Relaxed structures from a DFT study of Co on Zr's site in PbZrO3 (Pbam)

They can include metastable forms and reference structures, such as a clean host or a free molecule. Learned potentials proposed many of the starting structures, and made any amorphous part.

A periodic cell (CoO48Pb16Zr15, charge +5), relaxed in HSE06 with forces of up to 0.13 eV/Å left:
80
Lattice="-5.9157 0 8.2202 5.9157 0 8.2202 0 11.8259 0" pbc="T T T"
O -0.078 8.911 1.768
O 0.432 2.702 1.906
Co 1.374 4.305 2.245
O -0.114 0.045 2.53
O -0.34 5.25 2.479
Pb 1.041 1.554 3.685
Pb -1.919 4.455 3.737
O 1.511 3.683 4.032
O -1.356 2.302 4.076
O -1.658 7.792 4.067
O 1.443 9.447 4.089
Pb -1.306 10.316 4.226
Pb 1.967 7.324 4.39
O 0.381 0.307 5.343
O -2.478 5.557 5.56
O 0.444 6.335 5.65
O 3.054 5.863 5.721
O 3.175 11.641 6.021
O -2.646 11.669 5.967
Zr -1.497 1.621 6.148
Zr -1.361 7.403 6.094
Zr 1.588 10.38 6.114
Zr 4.368 1.512 6.167
Zr -4.437 4.415 6.174
Zr 1.497 4.375 6.19
O -3.212 8.566 6.248
Zr -4.272 10.416 6.177
O 3.021 3.011 6.318
O 2.707 8.625 6.323
O -0.319 9.195 6.277
O -2.94 2.897 6.491
O 0.051 3.007 6.526
Pb 4.803 10.332 8.104
O 1.196 10.645 8.1
O -1.251 1.171 8.205
O 4.708 1.311 8.231
Pb -4.644 1.648 8.17
O 1.71 4.764 8.187
O -1.772 7.027 8.153
O 4.239 7.016 8.2
Pb 1.771 7.487 8.191
Pb -1.217 10.344 8.229
O -4.615 10.641 8.247
Pb 1.13 1.61 8.253
Pb -1.877 4.382 8.318
O -4.239 4.762 8.262
Pb -4.187 7.324 8.298
Pb 4.325 4.463 8.379
O -2.988 8.894 9.939
O 2.877 8.812 9.968
O -0.036 8.862 9.993
O 0.159 2.807 10.1
O 3.226 3.229 10.095
Zr 4.29 1.45 10.196
O -2.81 3.23 10.18
Zr 1.297 4.525 10.216
Zr -1.408 7.502 10.231
Zr 1.487 10.413 10.25
Zr -1.583 1.468 10.309
Zr 4.392 7.5 10.272
Zr -4.413 10.243 10.286
O 2.841 0.123 10.358
O -0.25 5.792 10.388
O -0.152 11.735 10.472
O 2.923 5.927 10.582
O -3.325 0.313 10.793
O -3.514 6.009 10.918
Pb -1.856 4.383 12.134
Pb 1.137 1.61 12.325
O -1.275 1.764 12.327
O 1.729 4.082 12.273
O -1.722 7.697 12.302
O 1.44 10.06 12.302
Pb 1.755 7.575 12.443
Pb -1.144 10.428 12.534
O 0.117 0.018 14.117
O 0.278 6.087 14.23
Zr -1.296 7.327 14.392
O 0.154 2.913 14.516
O -0.209 9.057 14.512

A periodic cell (CoO48Pb16Zr15, charge +5, net moment 4 μB), relaxed in HSE06 with forces of up to 0.21 eV/Å left:
80
Lattice="-5.9157 0 8.2202 5.9157 0 8.2202 0 11.8259 0" pbc="T T T"
O -0.078 8.902 1.78
O 0.365 2.632 1.902
Zr 1.484 10.238 2.067
Co 1.329 4.374 2.21
O -0.328 5.331 2.527
O -0.124 0.006 2.566
Pb 1.056 1.531 3.69
Pb -1.96 4.434 3.728
O -1.368 2.318 4.091
O 1.584 3.592 4.118
O -1.669 7.786 4.067
O 1.47 9.469 4.09
Pb -1.358 10.34 4.218
Pb 1.999 7.354 4.436
O 0.355 0.301 5.366
O -2.457 5.528 5.556
O 0.452 6.327 5.641
O 3.08 5.847 5.722
O 3.164 11.643 6.001
O -2.664 11.67 5.959
Zr -1.35 7.403 6.08
Zr 1.57 10.384 6.108
Zr 4.378 1.492 6.158
Zr -1.504 1.609 6.158
Zr 1.49 4.359 6.163
Zr -4.295 10.415 6.182
O -3.214 8.566 6.252
O 2.702 8.622 6.322
O -0.31 9.182 6.269
O 3.052 3.022 6.439
O -2.952 2.885 6.485
O 0.05 3.005 6.546
O -1.769 7.037 8.146
Pb 4.766 10.324 8.12
O 1.214 10.621 8.107
O -1.256 1.159 8.208
O 4.703 1.233 8.225
Pb -4.655 1.605 8.153
Pb 4.189 4.416 8.235
O -4.167 4.829 8.199
O 1.719 4.764 8.187
O 4.234 7.027 8.204
Pb -4.173 7.348 8.235
Pb 1.772 7.515 8.22
Pb -1.222 10.321 8.247
Pb 1.131 1.591 8.255
Pb -1.85 4.396 8.279
O -4.637 10.666 8.252
O -2.952 8.954 9.926
O 2.876 8.791 9.988
O -0.04 8.857 10.008
O 0.166 2.798 10.094
O 3.229 3.22 10.087
O -2.778 3.253 10.149
Zr 4.319 1.456 10.189
Zr 1.282 4.531 10.208
Zr -1.438 7.502 10.246
Zr -1.575 1.483 10.297
Zr 4.422 7.458 10.275
Zr 1.495 10.408 10.252
O 2.863 0.104 10.386
O -0.27 5.783 10.389
O -0.145 11.737 10.469
O 2.902 5.92 10.601
O -3.333 0.34 10.788
O -3.433 6.144 10.93
Pb -1.814 4.396 12.112
Pb 1.138 1.59 12.303
O -1.289 1.788 12.328
O 1.702 4.068 12.263
O -1.672 7.748 12.329
O 1.44 10.056 12.308
Pb 1.754 7.588 12.41
Pb -1.159 10.397 12.51
O 0.12 0.037 14.111
O 0.276 6.085 14.226
Zr 1.474 4.409 14.388
Zr -1.283 7.331 14.403
O -0.205 9.068 14.528
O 0.135 2.922 14.551

A periodic cell (CoO48Pb16Zr15, charge +4, net moment 1 μB), relaxed in HSE06:
80
Lattice="-5.9157 0 8.2202 5.9157 0 8.2202 0 11.8259 0" pbc="T T T"
O 0.411 2.751 1.817
O -0.049 8.866 1.783
Co 1.417 4.333 2.127
Zr 1.492 10.216 2.071
O -0.123 5.332 2.166
O -0.056 11.8 2.446
Pb 0.998 1.514 3.665
O 1.429 3.685 3.941
Pb -1.612 4.468 3.896
O -1.249 1.893 4.046
O -1.694 7.661 4.093
O 1.444 9.402 4.11
Pb -1.279 10.331 4.308
Pb 1.938 7.304 4.413
O 0.45 0.195 5.352
O 0.356 6.285 5.618
O 2.988 5.859 5.714
O -2.848 5.84 6.011
O -2.633 11.64 6.002
Zr -1.509 1.597 6.139
O 3.228 11.584 6.069
Zr 4.379 1.511 6.193
Zr 1.513 4.345 6.206
Zr -1.409 7.384 6.174
Zr -4.282 10.414 6.193
Zr 1.597 10.362 6.162
O 2.979 2.956 6.261
O -3.169 8.647 6.272
O -0.334 9.207 6.3
O -2.917 2.939 6.408
O 0.028 2.975 6.444
O 2.681 8.581 6.361
Pb -4.669 1.635 8.144
Pb 4.783 10.366 8.146
O 1.187 10.634 8.135
O -1.249 1.175 8.219
O 4.722 1.206 8.236
O 1.595 4.702 8.175
O 4.201 7.024 8.219
O -1.694 7.058 8.237
Pb -1.232 10.325 8.241
Pb 1.128 1.616 8.284
Pb -1.817 4.403 8.31
Pb -4.15 7.257 8.339
Pb 1.767 7.426 8.258
O -4.616 10.616 8.257
Pb 4.468 4.497 8.523
O -4.193 4.718 8.507
O 2.889 8.825 9.977
O -2.967 8.877 9.96
O -0.023 8.853 10.04
O 0.166 2.783 10.113
O 3.181 3.146 10.134
Zr 4.247 1.413 10.221
O -2.77 3.246 10.205
Zr -1.569 1.458 10.323
Zr 1.384 4.515 10.271
Zr -1.388 7.483 10.289
Zr 4.379 7.502 10.279
Zr 1.474 10.374 10.288
O 2.813 0.093 10.355
O -0.244 5.758 10.416
O 2.949 5.911 10.457
O -0.152 11.743 10.513
O -3.312 0.322 10.84
O -3.457 6.005 10.91
Pb -1.782 4.402 12.135
Pb 1.121 1.609 12.312
O -1.242 1.787 12.347
O 1.497 4.174 12.349
O -1.734 7.685 12.345
O 1.445 10.038 12.325
Pb 1.796 7.511 12.567
Pb -1.154 10.415 12.569
O 0.131 0.03 14.096
Zr 1.468 4.446 14.337
O 0.141 6.012 14.364
Zr -1.341 7.345 14.43
O -0.219 9.05 14.519
O 0.138 2.884 14.651

A periodic cell (CoO48Pb16Zr15, charge +3, net moment 2 μB), relaxed in HSE06 with forces of up to 0.10 eV/Å left:
80
Lattice="-5.9157 0 8.2202 5.9157 0 8.2202 0 11.8259 0" pbc="T T T"
O 0.253 3.036 1.65
O -0.096 8.904 1.767
Co 1.381 4.458 2.093
O -0.137 5.593 2.102
Zr -1.43 7.4 2.064
O 0.071 0.068 2.485
O 1.297 3.988 3.88
Pb -1.621 4.432 3.876
Pb 1.029 1.573 3.993
O -1.296 1.892 4.086
O -1.684 7.63 4.099
O 1.429 9.441 4.094
Pb -1.26 10.323 4.342
Pb 1.946 7.332 4.429
O 0.217 0.052 5.582
O 0.366 6.29 5.633
O 3.004 5.854 5.694
O -2.802 5.777 6.015
O -2.713 11.644 6.005
O 3.121 11.65 5.981
Zr -1.546 1.538 6.163
Zr 4.382 1.484 6.183
O 2.99 2.981 6.175
Zr 1.514 4.379 6.216
Zr -1.416 7.361 6.177
Zr 1.565 10.338 6.198
Zr -4.325 10.39 6.19
O 0.072 2.92 6.346
O -3.162 8.649 6.267
O 2.659 8.556 6.326
O -0.329 9.153 6.328
O -2.926 2.933 6.489
O -1.211 1.191 8.218
O 4.696 1.227 8.248
Pb -4.703 1.671 8.218
O 1.535 4.675 8.171
O -1.689 7.04 8.242
O 4.197 7.12 8.206
Pb 4.792 10.237 8.209
O -4.672 10.584 8.239
O 1.244 10.569 8.182
Pb 1.122 1.611 8.295
Pb -1.834 4.39 8.298
Pb -4.152 7.305 8.315
Pb 1.821 7.431 8.315
Pb -1.225 10.282 8.277
Pb 4.583 4.361 8.506
O -4.166 4.817 8.507
O -2.98 8.842 9.918
O 2.88 8.782 10.048
O 0.19 2.786 10.108
O 3.202 3.137 10.139
O -0.058 8.878 10.066
O -2.849 3.216 10.21
Zr -1.599 1.418 10.303
Zr 4.311 1.398 10.267
Zr 1.391 4.509 10.264
Zr -1.406 7.459 10.296
Zr -4.364 10.267 10.283
Zr 1.529 10.347 10.295
O 2.906 0.046 10.409
O -0.247 5.748 10.438
O 2.895 5.94 10.458
O -0.029 11.804 10.547
O -3.014 0.013 10.552
O -3.42 6.075 10.89
Pb -1.776 4.369 12.118
Pb 1.105 1.516 12.225
O -1.265 1.788 12.326
O 1.519 4.162 12.34
O -1.733 7.715 12.346
O 1.426 10.008 12.334
Pb 1.845 7.531 12.453
Pb -1.181 10.402 12.516
O 0.09 0.03 14.06
Zr 1.482 4.434 14.313
O 0.138 5.978 14.369
Zr -1.331 7.319 14.425
O -0.232 9.04 14.528
O 0.116 2.912 14.713

A periodic cell (CoO48Pb16Zr15, charge +2, net moment 3 μB), relaxed in HSE06 with forces of up to 0.12 eV/Å left:
80
Lattice="-5.9157 0 8.2202 5.9157 0 8.2202 0 11.8259 0" pbc="T T T"
O 0.448 3.446 1.894
Zr -1.289 7.255 2.025
O -0.274 9.092 2.05
O 0.023 0.217 2.231
O 0.317 6.031 2.162
Pb -1.75 4.248 3.919
O 1.709 4.522 3.988
Pb -1.228 10.028 4.022
Pb 1.109 1.168 4.093
O -1.398 1.768 4.088
Pb 1.73 7.033 4.052
O -1.542 7.646 4.121
O 1.223 10.361 4.105
O 0.066 0.191 6.079
Zr -1.622 1.436 6.125
Zr 4.313 1.395 6.148
Zr 1.424 4.36 6.126
O -2.84 5.848 6.108
O 2.976 5.999 6.136
O 0.201 6.053 6.071
Zr -1.379 7.262 6.149
O 2.901 0 6.171
O 3.099 3.102 6.249
Zr -4.422 10.304 6.182
Zr 1.491 10.275 6.16
O -2.97 11.76 6.194
O 0.027 2.964 6.263
O -0.269 9.069 6.281
O 2.805 8.803 6.369
O -2.933 3 6.522
O -3.186 8.691 6.514
Pb 1.077 1.292 8.006
Pb -4.785 1.356 7.961
Pb 4.321 4.111 8.01
Pb 1.857 7.188 7.972
Pb 4.572 9.998 8.147
Pb -1.305 10.122 8.144
O -1.289 1.438 8.236
Pb -1.728 4.182 8.19
O 1.663 4.594 8.19
Pb -3.917 7.239 8.243
O -1.602 7.223 8.248
O 4.341 7.459 8.238
O -4.827 10.571 8.219
O 1.127 10.581 8.231
O 4.576 1.587 8.259
O -4.075 4.931 8.438
O -3.234 8.689 9.959
O 3.212 3.123 10.239
O -2.858 3.243 10.209
Zr 1.465 4.365 10.207
O -0.291 9.052 10.203
Zr -4.441 10.338 10.214
Zr 4.219 1.299 10.273
Zr -1.612 1.396 10.257
O 0.069 2.941 10.306
Co -4.259 4.622 10.289
Zr -1.332 7.291 10.299
O 2.762 8.732 10.291
Zr 1.458 10.258 10.261
O -3.02 11.811 10.348
O 0.191 6.006 10.448
O 2.821 11.801 10.383
O -0.051 0.093 10.529
O -2.905 5.905 10.502
O 3.076 5.914 10.532
Pb -1.763 4.176 12.146
Pb 1.857 7.28 12.057
Pb 1.034 1.379 12.163
O -1.419 1.753 12.346
O -1.577 7.678 12.321
Pb -1.207 10.106 12.315
O 1.735 4.264 12.359
O 1.208 10.184 12.36
O 0.084 0.203 14.301
Zr 1.475 4.453 14.33
Zr -1.349 7.306 14.341
O 0.138 5.999 14.41
O -0.291 9.116 14.477
O 0.052 3.029 14.671

A periodic cell (CoO48Pb16Zr15, net moment 1 μB), relaxed in HSE06:
80
Lattice="-5.9157 0 8.2202 5.9157 0 8.2202 0 11.8259 0" pbc="T T T"
O -0.118 8.91 1.781
O 0.347 2.999 1.949
O 0.118 5.806 2.099
Zr -1.354 7.276 2.052
O -0.023 0.015 2.346
Pb 1.148 1.737 3.884
O 1.575 4.268 3.972
Pb 1.746 7.158 4.031
O -1.296 1.806 4.086
Pb -1.801 4.44 4.12
O -1.568 7.598 4.094
O 1.288 10.039 4.111
Pb -1.07 10.385 4.124
O 2.87 5.973 5.84
O -2.991 5.911 5.867
O -0.131 11.689 5.945
O -3.032 0.08 5.989
O -0.045 5.854 6.026
O 2.954 0.028 6.077
Zr -1.537 1.479 6.143
Zr 1.573 10.376 6.141
Zr 4.354 1.481 6.181
O 3.165 3.145 6.229
Zr 1.416 4.459 6.169
Zr -1.415 7.36 6.203
O -3.076 8.779 6.203
Zr -4.34 10.357 6.188
O 0.221 2.792 6.31
O -2.766 3.109 6.357
O -0.107 8.908 6.445
O 2.843 8.805 6.467
Pb -1.108 10.322 8.106
O -1.237 1.278 8.224
O 4.729 1.387 8.242
Pb 1.133 1.605 8.223
O 1.746 4.629 8.196
O 4.183 7.05 8.211
O -1.794 7.068 8.227
Pb 1.827 7.505 8.203
Pb 4.786 10.172 8.214
O -4.685 10.61 8.208
O 1.2 10.659 8.228
Pb -4.715 1.745 8.284
Pb -1.848 4.38 8.338
Pb 4.16 4.376 8.307
O -4.246 4.566 8.344
Pb -4.192 7.227 8.497
O 0.13 2.857 10.048
O -0.12 8.937 10.008
O 3.139 3.088 10.111
O -3.128 8.723 10.087
O 2.851 8.762 10.053
O -2.89 3.17 10.215
Zr -1.523 1.424 10.305
Zr 4.3 1.419 10.276
Co -4.402 4.438 10.281
Zr 1.394 4.465 10.293
O -0.065 5.865 10.341
Zr -1.374 7.423 10.263
Zr 1.542 10.338 10.273
Zr -4.349 10.36 10.269
O -3.001 0.047 10.409
O 2.917 0.021 10.395
O -3.152 5.858 10.42
O 2.99 5.873 10.552
O -0.064 11.809 10.59
O -1.323 1.832 12.334
O 1.588 4.143 12.346
Pb -1.887 4.333 12.265
O -1.662 7.585 12.292
O 1.286 10.032 12.312
Pb 1.914 7.467 12.423
Pb -1.098 10.367 12.415
Pb 1.139 1.509 12.473
O -0.048 11.805 14.008
O -0.027 5.879 14.317
Zr -1.429 7.343 14.346
Zr 1.419 4.472 14.387
O 0.246 2.773 14.533
O -0.187 8.987 14.553

A periodic cell (CoO48Pb16Zr15, charge -1, net moment 4 μB), relaxed in HSE06:
80
Lattice="-5.9157 0 8.2202 5.9157 0 8.2202 0 11.8259 0" pbc="T T T"
O -0.17 8.992 1.796
O 0.285 2.932 1.917
Co 1.38 4.397 2.039
O 0.094 5.98 2.122
Zr -1.387 7.335 2.056
O -0.002 0.028 2.38
Pb 1.114 1.673 4.026
Pb 1.758 7.204 3.975
O -1.31 1.817 4.099
O 1.607 4.184 4.099
Pb -1.82 4.462 4.113
O -1.588 7.684 4.104
O 1.286 10.021 4.109
Pb -1.084 10.369 4.112
O -2.969 5.91 5.796
O 2.895 5.971 5.865
O -0.069 11.762 5.855
O -3.008 0.049 6.027
O -0.041 5.881 6.04
O 2.942 0.028 6.07
Zr 1.552 10.375 6.142
Zr -1.543 1.462 6.158
Zr 4.36 1.476 6.168
Zr 1.411 4.476 6.159
Zr -1.431 7.373 6.195
Zr -4.35 10.34 6.185
O 0.219 2.791 6.334
O -3.104 8.762 6.254
O -2.766 3.089 6.38
O 3.146 3.095 6.371
O -0.143 8.953 6.435
O 2.83 8.814 6.456
O -1.191 1.218 8.221
O 4.757 1.298 8.237
Pb -4.728 1.609 8.246
Pb 1.171 1.577 8.198
Pb 4.13 4.36 8.237
O -4.179 4.693 8.229
O 1.773 4.688 8.226
O -1.796 7.099 8.225
O 4.163 7.084 8.212
Pb 1.824 7.491 8.182
Pb 4.759 10.205 8.188
Pb -1.137 10.269 8.181
O -4.707 10.664 8.214
O 1.177 10.677 8.223
Pb -1.873 4.353 8.315
Pb -4.221 7.187 8.466
O 2.799 8.768 10.033
O -0.165 8.975 10.013
O 0.201 2.81 10.074
O -2.755 3.085 10.144
O 3.171 3.096 10.067
O -3.16 8.712 10.118
Zr -1.528 1.422 10.283
Zr 4.346 1.438 10.278
Zr 1.409 4.454 10.285
Zr -1.395 7.386 10.271
Zr -4.364 10.356 10.271
Zr 1.542 10.358 10.274
O 2.938 0.028 10.391
O -0.033 5.876 10.376
O -2.964 11.824 10.389
O -3.038 5.893 10.505
O 2.978 5.903 10.617
O -0.024 11.797 10.637
Pb -1.952 4.349 12.136
O -1.331 1.797 12.337
O 1.645 4.099 12.328
O -1.627 7.642 12.309
O 1.304 10.026 12.32
Pb 1.118 1.493 12.4
Pb 1.885 7.431 12.398
Pb -1.096 10.361 12.381
O -0.035 11.801 14.023
O 0.014 5.919 14.298
Zr -1.431 7.344 14.347
Zr 1.413 4.456 14.378
O 0.231 2.782 14.554
O -0.187 8.995 14.583

A periodic cell (CoO48Pb16Zr15, charge -2, net moment 3 μB), relaxed in HSE06 with forces of up to 0.16 eV/Å left:
80
Lattice="-5.9157 0 8.2202 5.9157 0 8.2202 0 11.8259 0" pbc="T T T"
O -0.173 9 1.794
O 0.209 2.727 1.922
Co 1.383 4.439 2.062
O 0.101 6.072 2.139
Zr -1.416 7.363 2.063
O -0.039 11.782 2.389
Pb 1.131 1.717 3.861
Pb 1.694 7.161 3.969
O -1.331 1.766 4.106
O 1.632 4.163 4.128
Pb -1.834 4.472 4.144
O -1.598 7.679 4.111
O 1.283 10.024 4.114
Pb -1.099 10.416 4.083
O -2.951 5.896 5.78
O 2.908 5.974 5.852
O -0.098 11.72 5.903
O -3.009 0.044 6.004
O -0.026 5.882 6.007
O 2.962 0.007 6.06
Zr -1.531 1.457 6.149
Zr 1.553 10.38 6.13
Zr 4.357 1.477 6.168
Zr 1.417 4.452 6.166
Zr -1.424 7.375 6.203
O -3.106 8.755 6.228
Zr -4.35 10.346 6.2
O 0.195 2.81 6.379
O -2.761 3.089 6.355
O 3.142 3.09 6.413
O 2.831 8.812 6.455
O -0.119 8.922 6.466
O -1.196 1.206 8.224
O 4.743 1.217 8.214
Pb 1.174 1.584 8.206
O -4.152 4.688 8.19
O 1.787 4.724 8.226
O -1.781 7.092 8.22
O 4.155 7.084 8.214
Pb 1.803 7.506 8.163
Pb 4.757 10.236 8.21
Pb -1.125 10.266 8.15
O -4.705 10.653 8.215
O 1.188 10.677 8.221
Pb -4.733 1.672 8.286
Pb -1.865 4.314 8.293
Pb 4.125 4.383 8.251
Pb -4.234 7.145 8.535
O 3.135 3.071 10.025
O 2.776 8.757 10.039
O -0.168 9.006 9.996
O 0.197 2.824 10.053
O -2.728 3.066 10.14
O -3.13 8.745 10.117
Zr -1.519 1.412 10.281
Zr 4.353 1.463 10.259
Zr 1.409 4.46 10.285
Zr -1.389 7.4 10.282
Zr -4.364 10.339 10.274
Zr 1.539 10.365 10.27
O -2.997 0.027 10.401
O 2.944 -0.001 10.41
O -0.015 5.891 10.377
O -2.993 5.991 10.537
O 3.005 5.867 10.607
O -0.006 11.816 10.644
Pb -1.954 4.347 12.099
O -1.332 1.808 12.338
O 1.653 4.099 12.322
O -1.54 7.693 12.322
O 1.293 10.012 12.325
Pb 1.131 1.463 12.412
Pb 1.875 7.479 12.43
Pb -1.097 10.318 12.41
O -0.017 11.813 14.005
O 0.026 5.94 14.302
Zr -1.436 7.356 14.347
Zr 1.398 4.457 14.376
O 0.203 2.804 14.573
O -0.201 9.026 14.576

A periodic cell (CoO48Pb16Zr15, charge -3, net moment 2 μB), relaxed in HSE06 with forces of up to 0.12 eV/Å left:
80
Lattice="-5.9157 0 8.2202 5.9157 0 8.2202 0 11.8259 0" pbc="T T T"
O -0.266 9.097 1.839
O 0.21 2.653 1.949
O 0.205 6.34 2.101
Co 0.793 4.487 2.313
O -0.01 11.794 2.471
Pb -1.558 4.383 3.84
Pb 1.139 1.606 3.913
Pb 1.781 7.392 3.882
O -1.299 1.821 4.126
O -1.643 7.646 4.116
O 1.292 9.977 4.115
Pb -1.117 10.376 4.149
O 1.604 4.111 4.166
O -0.028 11.779 5.842
O -2.943 0.009 6.004
O -0.01 5.901 6.046
O 2.935 5.931 5.991
O -3.02 5.968 5.969
O 3.006 11.793 6.042
Zr 1.552 10.395 6.137
Zr -1.524 1.488 6.17
Zr 4.377 1.484 6.182
Zr 1.408 4.473 6.175
Zr -1.434 7.332 6.212
O -3.108 8.783 6.161
Zr -4.336 10.381 6.2
O 0.165 2.832 6.444
O 3.105 3.034 6.448
O 2.811 8.794 6.419
O -0.151 8.965 6.379
O -2.851 2.994 6.49
Pb 1.799 7.486 8.1
Pb -1.15 10.186 8.139
O -1.167 1.125 8.228
O 4.705 1.185 8.23
Pb 1.17 1.628 8.21
Pb 4.077 4.406 8.207
O -4.282 4.583 8.202
O 1.776 4.675 8.247
O 4.174 7.157 8.208
O -1.659 7.317 8.236
Pb 4.748 10.253 8.161
O -4.708 10.598 8.217
O 1.18 10.614 8.211
Pb -4.654 1.863 8.279
Pb -2.005 4.334 8.388
Pb -4.288 7 8.573
O 0.216 2.829 10.019
O 2.728 8.73 10.028
O -2.663 2.982 10.116
O 3.173 3.065 10.131
O -0.218 9.088 10.07
O -3.23 8.686 10.227
Zr -1.487 1.34 10.279
Zr 4.369 1.409 10.251
Zr 1.414 4.473 10.322
Zr -1.349 7.396 10.266
Zr 4.414 7.447 10.285
Zr -4.4 10.352 10.26
Zr 1.524 10.365 10.28
O -2.903 5.989 10.435
O 0.047 5.953 10.36
O -2.965 11.792 10.409
O 2.997 11.756 10.428
O 3.088 5.807 10.522
O 0.081 0.032 10.659
Pb -2.06 4.329 11.972
O -1.309 1.788 12.337
O 1.49 4.111 12.32
O -1.592 7.685 12.327
O 1.304 10.001 12.33
Pb 1.112 1.518 12.411
Pb -1.095 10.278 12.456
Pb 1.846 7.503 12.581
O 0.013 11.816 14.019
Zr 1.433 4.475 14.334
O 0.03 5.951 14.319
Zr -1.441 7.325 14.347
O -0.215 9.034 14.516
O 0.172 2.812 14.59

A periodic cell (CoO48Pb16Zr15, charge -4, net moment 1 μB), relaxed in HSE06 with forces of up to 0.10 eV/Å left:
80
Lattice="-5.9157 0 8.2202 5.9157 0 8.2202 0 11.8259 0" pbc="T T T"
O 0.197 2.682 1.828
Co 0.293 4.589 1.867
O 0.325 6.459 1.933
O -0.292 9.112 1.865
O -0.001 11.783 2.345
Pb 1.384 1.91 3.648
Pb 1.711 7.138 3.695
Pb -1.543 4.383 3.779
Pb -1.083 10.458 4.036
O -1.288 1.739 4.113
O -1.577 7.616 4.1
O 1.276 10.019 4.112
O 1.626 4.129 4.238
O 2.977 5.871 5.938
O -3.089 6.025 5.909
O -0.11 11.659 6.02
O 3.01 11.743 6.045
O -2.953 0.02 6.051
Zr -1.524 1.528 6.137
O -0.018 5.89 6.086
Zr 1.564 10.35 6.116
Zr 4.341 1.453 6.179
Zr 1.381 4.455 6.225
Zr -1.427 7.341 6.185
Zr -4.301 10.341 6.174
O -2.987 8.844 6.252
O 3.034 2.947 6.38
O 0.135 2.819 6.468
O -2.951 2.934 6.502
O 2.849 8.772 6.463
O -0.069 8.866 6.456
Pb -1.134 10.353 7.959
Pb 4.215 4.508 8.107
Pb 1.756 7.476 8.107
O -1.178 1.124 8.238
O 4.668 1.144 8.227
Pb 1.17 1.608 8.173
Pb -4.696 1.662 8.166
O -4.253 4.782 8.207
O 4.135 7.029 8.23
Pb -4.281 7.176 8.227
O -1.769 7.153 8.233
Pb 4.778 10.313 8.163
O -4.668 10.56 8.226
O 1.237 10.614 8.222
O 1.797 4.674 8.265
Pb -2.104 4.416 8.679
O 0.176 2.816 10.014
O 2.757 8.717 10.021
O -0.187 9.082 10.077
O 3.128 3.057 10.225
Zr -1.343 7.428 10.244
O -3.24 8.614 10.224
Zr -1.452 1.329 10.279
Zr 4.361 1.414 10.263
O -2.768 2.851 10.269
Zr 1.405 4.44 10.308
O 0.097 5.999 10.306
Zr 4.438 7.441 10.263
Zr -4.365 10.336 10.272
Zr 1.532 10.347 10.26
O -2.886 11.708 10.402
O 3.016 11.741 10.44
O -2.73 5.886 10.6
O 0.125 0.024 10.682
O 2.961 5.902 10.667
Pb -2.007 4.378 12.204
O 1.316 4.16 12.338
O -1.463 7.697 12.33
O 1.328 9.998 12.338
Pb 1.115 1.484 12.418
O -1.259 1.722 12.362
Pb 1.848 7.3 12.375
Pb -1.047 10.253 12.422
O 0.043 11.815 14.076
Zr 1.474 4.435 14.348
Zr -1.451 7.345 14.324
O -0.012 5.913 14.414
O -0.169 8.992 14.571
O 0.122 2.834 14.681

A periodic cell (CoO48Pb16Zr15, charge -5), relaxed in HSE06:
80
Lattice="-5.9157 0 8.2202 5.9157 0 8.2202 0 11.8259 0" pbc="T T T"
Co 0.223 4.72 1.835
O 0.136 2.76 1.854
O 0.451 6.564 1.9
O -0.31 9.119 1.9
Zr -1.427 7.338 2.042
O 0.011 11.794 2.293
Pb 1.378 1.989 3.642
Pb -1.501 4.444 3.713
Pb 1.716 7.123 3.732
Pb -1.079 10.434 3.948
O -1.299 1.668 4.112
O -1.552 7.551 4.096
O 1.279 10.035 4.105
O 1.564 4.197 4.194
O 2.958 5.884 5.872
O -3.097 6.02 5.932
O 3.056 11.688 6.031
O -2.951 0.014 6.081
Zr -1.528 1.534 6.128
O -0.004 5.897 6.086
Zr 1.568 10.342 6.115
O -0.091 11.663 6.067
Zr 4.321 1.464 6.181
O 2.919 2.849 6.218
Zr 1.404 4.456 6.239
Zr -1.414 7.329 6.182
O -2.965 8.85 6.241
Zr -4.293 10.341 6.18
O 0.1 2.838 6.465
O -2.976 2.922 6.498
O 2.844 8.753 6.465
O -0.063 8.857 6.454
Pb -1.119 10.368 7.932
O -1.189 1.131 8.24
O 4.64 1.166 8.223
Pb 1.149 1.637 8.152
Pb -4.716 1.733 8.207
O -4.296 4.736 8.233
O 4.134 7.035 8.229
O -1.767 7.137 8.233
Pb -4.258 7.202 8.188
Pb 1.761 7.479 8.156
Pb 4.781 10.299 8.204
O -4.66 10.519 8.227
O 1.272 10.584 8.222
Pb 4.398 4.527 8.256
O 1.712 4.652 8.268
Pb -2.13 4.421 8.715
O 0.153 2.809 10.012
O 2.784 8.697 10.059
O -0.143 9.045 10.058
O 3.102 3.051 10.241
O -3.208 8.63 10.209
Zr -1.442 1.317 10.284
Zr 4.352 1.425 10.268
O -2.787 2.83 10.284
Zr 1.388 4.435 10.299
O 0.075 5.993 10.327
Zr -1.347 7.437 10.251
Zr -4.342 10.333 10.269
Zr 1.543 10.328 10.261
O -2.868 11.693 10.4
O 3.042 11.712 10.433
O -2.716 5.877 10.616
O 0.139 0.013 10.66
O 2.88 5.931 10.675
Pb -2.019 4.387 12.24
O 1.256 4.149 12.348
Pb 1.844 7.318 12.337
O -1.451 7.7 12.334
O 1.339 9.996 12.342
Pb 1.115 1.492 12.443
O -1.231 1.696 12.358
Pb -1.043 10.273 12.475
O 0.052 11.802 14.068
Zr 1.484 4.44 14.333
Zr -1.461 7.33 14.326
O -0.011 5.914 14.434
O -0.177 8.991 14.568
O 0.118 2.819 14.675
